First-principles data

| Compound | Space group | Theory | Longitudinal speed of sound [km/s] | Transverse speed of sound [km/s] | Debye temperature [K] | observed |
|---|---|---|---|---|---|---|
| karelianite (V₂O₃) | - | rev-vdW-DF2 | 8.18 | 4.36 | 673 | longitudinal speed of sound 7.517 km/s (α-Al2O3 type (trigonal), single crystal, 273 K, Hill average, ultrasonic pulse), transverse speed of sound 4.058 km/s (α-Al2O3 type (trigonal), single crystal, 273 K, Hill average, ultrasonic pulse), Debye temperature 625.2 K (α-Al2O3 type (trigonal), single crystal, 298 K, from elastic constants, from Hill average moduli, ultrasonic pulse) |
| 1T-HfTe₂ | P3̄m1 | BEEF-vdW | 2.23 | 1.40 | 133 | - |
| Os₂CsO₆ | Fd3̄m | rVV10 | 5.69 | 3.29 | 439 | Debye temperature 232 K (β-pyrochlore) |
| Mg2Pb | Fm-3m | optB86b-vdW | 3.67 | 2.19 | 240 | Debye temperature 274 K |
| GaNdO₃ | Pnma | revPBE+D3 | 6.09 | 3.29 | 479 | Debye temperature 514.2 K (77 K, from elastic constants, ultrasonic elastic constants) |
| diamond cubic Si | Fd-3m | revTPSS | 8.75 | 5.20 | 628 | longitudinal speed of sound 8490 m/s, or 8.49 km/s (typical value), transverse speed of sound 5.34 km/s, Debye temperature 645 K (compiled low-temperature limit) |
| alpha-Zr | P6₃/mmc | vdW-DF2 | 4.66 | 2.32 | 265 | longitudinal speed of sound 4.65 km/s (polycrystal, 293 K), transverse speed of sound 2.261 km/s, Debye temperature 290 K (calorimetric, low-temperature limit) |
| TmNi2B2C | I4/mmm | r2SCAN | 6.10 | 3.14 | 473 | TmNi2B2C (phase not stated): Debye temperature 320 K (1.5 to 400 K, calorimetric, specific heat) |
| CsCl-type CsBr | Pm3̄m | PBEsol | 2.48 | 1.43 | 140 | longitudinal speed of sound 2.491 km/s (CsCl type, single crystal, 286 K, Hill average of single-crystal constants, ultrasonic pulse), transverse speed of sound 1.393 km/s (CsCl structure, polycrystal, derived from elastic constants and density, VRH average), Debye temperature 145 K (single crystal, calorimetric, specific heat at 1.7-20 K) |
| tiemannite (HgSe) | - | vdW-DF3-opt2 | 2.85 | 1.24 | 132 | Debye temperature 151 K (from elastic constants, 10 MHz pulse-echo elastic constants) |
| KI | Fm3̄m | optB88-vdW | 2.68 | 1.48 | 131 | longitudinal speed of sound 2.57 km/s (298 K), transverse speed of sound 1.387 km/s (rock salt, single crystal, 298 K, Hill average of single-crystal constants, ultrasonic pulse), Debye temperature 132 K (cubic) |
| cubic CdS | F4̄3m | revPBE | 4.01 | 1.98 | 218 | CdS (P63mc): longitudinal speed of sound 4.5 km/s (single crystal, 300 K, piezoelectrically active mode), transverse speed of sound 1.79 km/s; CdS (wurtzite, P63mc): Debye temperature 219 K (0 K) |
| Na2Ti2As2O | I4/mmm | AM05 | 5.20 | 2.90 | 363 | - |
| Au₂LaGe₂ | I4/mmm | PBE | 3.54 | 1.75 | 210 | - |
| alunite (KAl₃S₂O₁₄H₆) | - | LAK | 7.19 | 4.44 | 679 | - |
| Al₅Er₃O₁₂ garnet | - | AM05 | 7.12 | 4.10 | 616 | Debye temperature 630 K |